Simulation summary

| compound | symmetry | case | method | result | observed |
|---|---|---|---|---|---|
| PbSrHfS4 | Cmmm | - | DFT (r2SCAN) | mean atomic volume 25.7 A^3/atom | - |
| IrRh2Ni2Al5 | R3m, #160 | (11-20)-oriented surface, 4.2 Å thick film | DFT (PBEsol) | DOS near EF (about ±0.2 eV) 0.527 states/eV per atom | - |
| Sn2Pt3S2Se8 | P3m1, #156 | bromine incorporated on the sulfur sublattice (BrS) (next to 3 Pt), 1 out of 6 | r2SCAN+D3(BJ) | lattice parameter a 3.738 angstrom; c-axis lattice parameter 28.26 angstrom; average distance from the impurity site to the 3 nearest atoms 2.680 angstrom; ΔV/V (per-atom volumes) 1.704 % | - |
| Hf3Au2CuAl3 | P-62m | (10-10) surface, 11.6 Å film | optPBE-vdW | work function φ 4.22 eV | - |
| MgInBi | Pnma, #62 | neutral indium-on-bismuth antisite (InBi), 24-atom simulation cell | r2SCAN+SOC | DOS near EF (about ±0.4 eV) 0.334 states/eV per atom | - |
| Mo2CoNi | P4/mmm, #123 | neutral cobalt-on-nickel antisite (CoNi), 32-atom simulation cell | DFT (r2SCAN) | average outward displacement of the defect's nearest neighbors 0.004 angstrom; greatest distance moved by any host atom 0.035 angstrom | - |
| Ti4AuZnC2 | P-6m2, #187 | tin incorporated on the zinc sublattice (SnZn), 1 out of 4 | r2SCAN+SOC | energy of substitution -1.29 eV | - |
| CaZnAsCl | - | tellurium incorporated on the chlorine sublattice (TeCl) in a sheet, 1 out of 8 | HSEsol | calculated widest band gap in the vicinity of the Fermi level 1.510 eV; calculated highest occupied to lowest unoccupied eigenvalue gap 0.000 eV | - |
| NaHF2 | Pnnm, #58 | neutral sodium monovacancy (VNa), 32-atom simulation cell | TASK | total spin magnetic moment of the cell 1 Bohr magnetons; maximum local spin moment 0.144 Bohr magnetons | - |
| Ba2Mg6In | C2/m, #12 | - | SOGGA | DOS near EF (about ±0.4 eV) 0.647 states/eV per atom | - |
| Ru2AgCu3 | Amm2, #38 | (010)-oriented surface, 3.8 Å thick film | hybrid DFT (HSE06) | calculated energy band gap 0.00 eV | - |
| IrBiSe | P213 | - | hybrid DFT (HSE06) | lattice parameter a 6.306 angstrom; density 12.72 g/cm³; ⟨dNN⟩ 2.594 angstrom; mean Bi–neighbor distance (4 nearest neighbors) 2.698 angstrom | a = 6.29 Å, density 12.82 g/cm³ (pyrite type, 298 K, ordered, X-ray density) |